Computed values

With PBEsol, we obtain for a (010)-oriented surface of ordered Hf0.5Ti0.5Si in P2_1/m, no. 11 (thickness t = 3.7 Å) a N(E) within ~0.2 eV of EF of 0.769 states/eV per atom. Calculations on a (010)-oriented surface of Ti-Nb-Al compound TiNbAl6 in C2/m, no. 12 (thickness t = 5.8 Å) with PBE yield a vacuum work function of 4.35 eV. With r²SCAN+D3(BJ), we obtain for a neutral vacant Ga site (Va_Ga) (site 2 of 4) in GaS (gallium sulfide) in P6_3mc, no. 186 (48-atom host supercell) (remark: doubtful: the moment doesn't fit the electron count, so bands are partly filled on this k-mesh) a net spin magnetisation per cell of 0.625 Bohr magnetons and a largest atomic spin magnetic moment of 0.036 Bohr magnetons. With SevenNet-l3i5 (machine-learned potential), we obtain for CaKCO3F in P-6m2, no. 187 a V/N of 14.9 Å³ per atom. In experiments on it, the volume is 14.34 Å³/atom (295 K, diffraction). Calculations on the (010) surface of Ga in Cmce (15.6 Å film) with PBE yield a calculated band gap of 0.00 eV. As measured, bulk Ga (Cmce) has a band gap of 0 eV (a metal, no gap). With LDA, we obtain for a (101)-oriented surface of tetragonal FeZr2 (thickness t = 6.3 Å) (remark: doubtful: it includes the strain energy of another functional's geometry) a surface formation energy of 2.14 J m⁻². With PBE+D3(BJ), we obtain for Sb2STe2 in R3m, no. 160 a lattice parameter a of 4.143 Å and a lattice parameter c of 28.71 Å. With r2SCAN, we obtain for a neutral vacant Ti site (Va_Ti) (site 2 of 3) in Ti3PtSi4 (titanium platinum silicide) in Pm, no. 6 (32-atom host supercell) a N(E) within ~0.4 eV of EF of 0.501 states/eV per atom. With PBE, we obtain for InAlB3N5 in Cm, no. 8 (remark: doubtful: it includes the strain energy of another functional's geometry) an enthalpy of formation of -0.56 eV/atom. Calculations on CSi3 in P3m1, no. 156 with PET-OMAD-S (machine-learned potential) yield an enthalpy of formation of 0.24 eV/atom. With HSE06@PBE, we obtain for a (10-10)-oriented surface of wurtzite CdTe (thickness t = 15.7 Å) a VBM depth below vacuum of 5.59 eV. Measurements on CdTe (F-43m) find an ionisation energy of 5.72 eV. Calculations on a two-dimensional crystal of B2CTe in R3m, no. 160 (1L) with rVV10 yield a N(E) within ~0.2 eV of EF of 0.194 states/eV per atom.